Simulation summary

Task: estimate the DFT-PBEsol result for Hg3Zn5S7Se (space group P3m1, trigonal).
Answer: Debye temperature (elastic) 242.8 K

Task: estimate the PBEsol+DMFT result for BaSrFe2C6 (space group Fm-3m) (on the lattice of BaSrFe2O6).
Answer: highest long-lived on-site d-electron moment in the paramagnetic (PM) phase 0.286 Bohr magnetons, largest instantaneous d-shell magnetic moment 1.657 Bohr magnetons and quasiparticle mass enhancement 1.104

Q: What does r2SCAN+D4 give for Cs2Li4AsSb (space group Pmm2) (remark: doubtful)?
A: The harmonic mean of the directional hole effective masses is 0.418 m_e.

Task: estimate the DFT-PBEsol result for Ti5Ag (space group Cmmm, orthorhombic).
Answer: E_form 0.04 eV per atom

Q: What does DFT-r2SCAN give for HgTe (space group P3221) (-2% biaxial strain in the (11-20) plane) (remark: without LO-TO splitting)?
A: The highest optical phonon frequency at Γ is 176 cm-1.
In experiments on HgTe (zinc blende, F-43m), the highest zone-centre phonon is 116 cm⁻¹ (film, 1.5 K, resonant Raman scattering).

Q: What does AM05 give for Ir2In2B (space group Immm, orthorhombic) (at 4.5 GPa)?
A: The DOS near EF (about ±0.2 eV) is 0.318 states/eV per atom.

Q: What does DFT-r2SCAN give for Na2MgSnTe4 (space group P2/m, monoclinic) (remark: without LO-TO splitting)?
A: The highest optical phonon frequency at Γ is 217 cm-1.

Task: estimate the r2SCAN+rVV10 result for MgCdZnTe3 (space group Cm, monoclinic).
Answer: V/N 32.0 Å^3/atom

Task: estimate the DFT-HSE06 result for Cs2K2OAt2 (space group I4/mmm, tetragonal) (on the lattice of Cs2Rb2OAt2).
Answer: calculated band gap Eg 2.16 eV

Task: estimate the rev-vdW-DF2 result for Ti2RuZn (space group P4/mmm, tetragonal) (+2% uniaxial strain along [001]).
Answer: V/N 14.9 Å^3/atom

Task: estimate the PBEsol+D3(BJ) result for LiAg2Ga3O6 (space group C2/m).
Answer: E_form -1.52 eV per atom

Q: What does PET-OMat-S (machine-learned potential) give for AgZn2BO4 (space group I-42m, tetragonal)?
A: The lowest Γ-point phonon frequency excluding acoustic modes (imaginary reported as negative) is 78.96 cm-1.

Task: estimate the DSH result for Te2Se (space group P6_3mc, hexagonal) (+1% uniaxial strain along [1-100]).
Answer: calculated band gap Eg 0.69 eV

Task: estimate the MS1 result for Zr3HfCN3 (space group P4mm, tetragonal).
Answer: DOS near EF (about ±0.2 eV) 0.301 states/eV per atom

Q: What does GFN1-xTB (tight binding) give for Ga4BAs5 (space group I-4m2, tetragonal) (-2% uniaxial strain along [100]) (remark: without LO-TO splitting)?
A: The highest optical phonon frequency at Γ is 516 cm-1.

Task: estimate the r2SCAN+D4 result for Sr2Lu2AgAuS6 (space group Amm2, orthorhombic).
Answer: electron effective mass m* 0.70 m_e

Q: What does DFT-HSE06 give for Cd2STe (space group Pmn2_1, orthorhombic) (at 1.5 GPa)?
A: The calculated minimum direct energy gap is 1.289 eV.

Task: estimate the DFT-r2SCAN result for Sr2Cu2SSeF2 (space group P4mm, tetragonal).
Answer: lowest Γ-point phonon frequency excluding acoustic modes (imaginary reported as negative) 55.88 cm-1, ⟨ε∞⟩ 5.107 and directionally averaged long-wavelength refractive index 2.260

Q: What does DFT-r2SCAN give for Ca2BiSb2 (space group Immm, orthorhombic) (+2.4% biaxial strain in the (100) plane)?
A: The DOS near EF (about ±0.2 eV) is 0.420 states/eV per atom, the E_strained − E_unstrained is 6.917 meV atom⁻¹ and the half-trace of the in-plane stress tensor (compression negative) is 1.454 GPa.

Q: What does BEEF-vdW give for WV3Si3Ge (space group Pm, monoclinic) (remark: doubtful: it includes the strain energy of another functional's geometry)?
A: The E_form is -0.17 eV per atom.

Task: estimate the r2SCAN+D3(BJ) result for 1T-TiS2 (space group P-3m1, trigonal) (+1.12% shear strain between [11-20] and [1-100]).
Answer: mean nearest-neighbour (NN) spacing 2.410 Å, shortest Ti nearest-neighbour distance 2.410 Å and largest Ti–ligand distance in the first coordination shell 2.420 Å

Q: What does DFT-HSE06 give for In3Ga2As2Sb3 (space group R3m)?
A: The calculated band gap Eg is 0.00 eV.

Task: estimate the PET-OMat-S (machine-learned potential) result for Al6ZrSn (space group Amm2, orthorhombic).
Answer: E_form -0.10 eV per atom

Task: estimate the DFT-PBEsol result for Hf3ZrCN3 (space group I4mm, tetragonal).
Answer: V/N 11.7 Å^3/atom